PbSrO3 (space group #221) was studied in SevenNet-0 (machine-learned potential), where its cell volume per atom equals 15.8 Å³ per atom. In experiments on PbSrO3 (Pnma), the volume is 14.54 Å³/atom (diffraction). Pt7Co6Fe (space group #123) was studied in EAM (force field), where its cell volume per atom equals 12.9 Å³ per atom.